Simulation summary

formula & symmetry & theory & average volume per atom [Å^3/atom] & measured \\
\hline
hexagonal Gd$_2$O$_3$ & No. 164 & DFT-PBE & 14.5 & Gd2O3 (Ia-3): volume 15.70 Å³/atom (diffraction) \\
CaMgO$_4$ & No. 14 & DFT (r2SCAN) & 11.1 & - \\